{"formula": "alpha-V2O5", "sg": "Pmmn", "xc": "PBE0", "theoretical E_g [eV]": 4.49, "experiment": "optical gap = 2.47 eV (orthorhombic alpha-V2O5, powder, UV-Vis absorption)"}
{"formula": "alpha-zinc orthosilicate", "xc": "LAK", "theoretical E_g [eV]": 3.42, "experiment": "band gap = 5.4 eV (willemite)"}
{"formula": "anosovite-type tritantalum pentanitride", "case": "using the r²SCAN-relaxed structure", "xc": "r²SCANh", "theoretical E_g [eV]": 2.22}
{"formula": "RbBa2P5O15", "sg": "Pc", "xc": "HSE06 hybrid DFT", "theoretical E_g [eV]": 7.12}
{"formula": "Nb3Se5Cl7", "sg": "P2_1/m", "case": "geometry optimized at the r²SCAN+rVV10 level", "xc": "HSE06 with spin-orbit coupling", "theoretical E_g [eV]": 2.00, "experiment": "band gap = 1.49 eV (monoclinic, 300 K)"}
{"formula": "spinel silver tungsten oxide", "case": "using the r²SCAN-relaxed structure", "xc": "an optimally tuned hybrid with spin-orbit coupling", "theoretical E_g [eV]": 4.70, "experiment": "band gap = 3.21 eV (powder, diffuse reflectance)"}
{"formula": "NaSc(SeO3)2", "sg": "Pnma", "case": "using the r²SCAN-relaxed structure", "xc": "HSE06 hybrid DFT", "theoretical E_g [eV]": 5.38, "experiment": "optical gap = 5.5 eV (298 K, UV-vis diffuse reflectance)"}
{"formula": "Cs2HgSn3S8", "sg": "P2_12_12_1", "case": "geometry optimized at the r²SCAN+rVV10 level", "xc": "G₀W₀@HSE06", "theoretical E_g [eV]": 3.30, "experiment": "band gap = 2.72 eV (orthorhombic)"}
{"formula": "delafossite AgInO2", "sg": "R-3m", "case": "on the r2SCAN structure", "xc": "r²SCAN0", "theoretical E_g [eV]": 2.63, "experiment": "optical gap = 1.9 eV (optical onset)"}
{"formula": "Ag2VI3O11", "sg": "Pbca", "case": "on the r2SCAN+rVV10 structure", "xc": "r²SCANh", "theoretical E_g [eV]": 1.72}
{"formula": "ordoñezite (zinc antimonate)", "case": "using the r²SCAN-relaxed structure", "xc": "G₀W₀@PBE", "theoretical E_g [eV]": 2.90, "experiment": "band gap = 3.35 eV (powder, UV-vis diffuse reflectance)"}
{"formula": "Ce3Ga3Ge2O10S3", "sg": "P-62c", "case": "on the r2SCAN structure", "xc": "B3LYP", "theoretical E_g [eV]": 3.30}
{"formula": "Na2Ti2As2O", "sg": "I4/mmm", "xc": "r²SCANh", "theoretical E_g [eV]": 0.47}
{"formula": "K3Ta2AsSe11", "sg": "Cc", "xc": "r²SCANh", "theoretical E_g [eV]": 2.06}
{"formula": "InF3", "sg": "R-3c", "case": "on the r2SCAN structure", "xc": "DD-r²SCANH with spin-orbit coupling", "theoretical E_g [eV]": 9.85, "experiment": "band gap = 8.2 eV"}
{"formula": "LiCu3TiS4", "sg": "P-43m", "case": "using the r²SCAN-relaxed structure", "xc": "TASK", "theoretical E_g [eV]": 1.96, "experiment": "band gap = 2.23 eV (powder, diffuse reflectance)"}